{"formula": "orthorhombic WP₂(010) surface", "case": "t_film = 11.1 Å", "xc": "PBE", "surface formation energy [J m-2]": 1.43}
{"formula": "NaLaGa₈(010) surface", "sg": "No. 12", "case": "t_film = 4.4 Å", "xc": "PBE", "surface formation energy [J m-2]": 0.66}
{"formula": "MoAs(110) surface", "sg": "No. 109", "case": "t_film = 5.9 Å", "xc": "PBE", "density of electronic states g(E) within roughly 0.2 eV on either side of the Fermi level [states/eV per atom]": 0.730}
{"formula": "ordered CuSe₀.₅Te₀.₅", "sg": "No. 25", "case": "Ag on the Cu site (8-fold site), on 1 of 16 sublattice sites", "xc": "PBE+D3(BJ)", "ΔE_sub [eV]": 0.32}
{"formula": "Sc₉B₃InSn₂", "sg": "No. 164", "xc": "r²SCAN", "ΔE_f [eV atom⁻¹]": -0.64}
{"formula": "AgAl(112̄0) surface", "sg": "No. 166", "case": "t_film = 13.3 Å", "xc": "PBE", "surface formation energy [J m-2]": 0.81}
{"formula": "ordered Sn₀.₅Ge₀.₅P₀.₅As₀.₅", "sg": "No. 8", "xc": "PBE", "density of electronic states g(E) within roughly 0.4 eV on either side of the Fermi level [states/eV per atom]": 0.278}
{"formula": "Li₂LaAl", "sg": "No. 225", "case": "neutral missing La atom, 32-atom cell, μ_i = μ_i(pure element)", "xc": "PET-OMAD-S (machine-learned potential)", "ΔE_f [eV]": 0.13}
{"formula": "ordered ZnS₀.₆Se₀.₄(112̄0) surface", "sg": "No. 160", "case": "t_film = 3.9 Å", "xc": "PBE", "surface formation energy [J m-2]": 0.25}
{"formula": "rock salt AlAs", "sg": "No. 225", "xc": "PET-OMat-S (machine-learned potential)", "polycrystalline longitudinal elastic wave velocity v_l [km s⁻¹]": 5.273, "v_t (polycrystal) [km s⁻¹]": 2.942, "Θ_D (elastic) [K]": 367.4, "experiment": "AlAs (F-43m): longitudinal speed of sound = 5.7 km/s (approximate, derived from GaAs/AlAs superlattice line frequencies with elastic model, along growth axis, Raman folded acoustic phonons), Debye temperature = 416 K (single crystal)"}
{"formula": "rock salt SrS(110) surface", "sg": "No. 225", "case": "t_film = 8.5 Å", "xc": "HSE06@PBE", "E_vac − E_CBM [eV]": 1.75}
{"formula": "ordered Si₀.₅Ge₀.₅O₂(100) surface", "sg": "No. 4", "case": "t_film = 4.4 Å", "xc": "LDA", "E_vac − E_CBM [eV]": 4.70}
{"formula": "HfWN2", "sg": "P3", "xc": "PBE", "density of electronic states g(E) within roughly 0.4 eV on either side of the Fermi level [states/eV per atom]": 0.150}
{"formula": "rock salt AlN(001) surface", "case": "t_film = 6.1 Å", "xc": "HSE06@PBE", "E_vac − E_CBM [eV]": 1.35, "experiment": "AlN (phase not stated): electron affinity = 1.9 eV (clean surface, approximate)"}
{"formula": "MoSSe", "sg": "No. 8", "case": "2D sheet, 2-layer slab", "xc": "r2SCAN+D3(BJ)", "direction-averaged hole mass m_h (harmonic mean) [mₑ]": 1.268}
{"formula": "BiTeI", "sg": "P3m1", "case": "sheet, 1 layer", "xc": "r2SCAN+D3(BJ)", "⟨d_NN⟩ [Å]": 3.118, "thickness between the outermost atoms [Å]": 3.784, "lattice parameter a [Å]": 4.365}
{"formula": "LiTaO3", "sg": "C2/m", "xc": "PBE", "ΔE_f [eV atom⁻¹]": -2.67, "experiment": "LiTaO3 (rhombohedral, R3c): formation enthalpy = -1416 kJ/mol, or -2.935 eV/atom (powder, 298 K, oxide melt solution calorimetry with thermochemical cycle)"}
{"formula": "TiTaC₂(112̄0) surface", "sg": "No. 166", "case": "t_film = 6.2 Å", "xc": "r²SCAN", "density of electronic states g(E) within roughly 0.2 eV on either side of the Fermi level [states/eV per atom]": 0.438}
{"formula": "ordered InSe₀.₅S₀.₅", "sg": "No. 186", "xc": "HSE06@PBE", "computed lowest direct bandgap [eV]": 1.222}
{"formula": "BaPt₅", "sg": "No. 191", "case": "Zn on the Pt site (6-fold site), 10% Zn doping", "xc": "PBE", "remark": "doubtful: the average over energy may be far from the value at the Fermi level itself, and can even change the other way", "density of electronic states g(E) within roughly 0.4 eV on either side of the Fermi level [states/eV per atom]": 0.660}
{"formula": "ordered TaMoAs₀.₅P₁.₅(010) surface", "sg": "No. 8", "case": "t_film = 8.3 Å", "xc": "rev-vdW-DF2", "remark": "doubtful: it includes the strain energy of another functional's geometry", "surface formation energy [J m-2]": 2.60}
{"formula": "NaH", "sg": "Fm-3m", "xc": "LDA", "cell volume per atom [Å³ per atom]": 13.0, "experiment": "volume = 14.53 Å³/atom (diffraction)"}
{"formula": "PbSiGe₆", "sg": "No. 38", "xc": "SevenNet-0 (machine-learned potential)", "cell volume per atom [Å³ per atom]": 25.8}
{"formula": "TiSiO4", "sg": "Pmn21", "xc": "SevenNet-0 (machine-learned potential)", "cell volume per atom [Å³ per atom]": 9.3}